formula; space group; case; functional; volume per atom [Å³/atom]; expt.
Y3Te4; I-43d, cubic; without spin polarization; r²SCAN; 29.2; -
SrNiF6; R-3, rhombohedral; -; r2SCAN+U; 11.9; SrNiF6 (R-3m): volume = 12.02 Å³/atom (diffraction)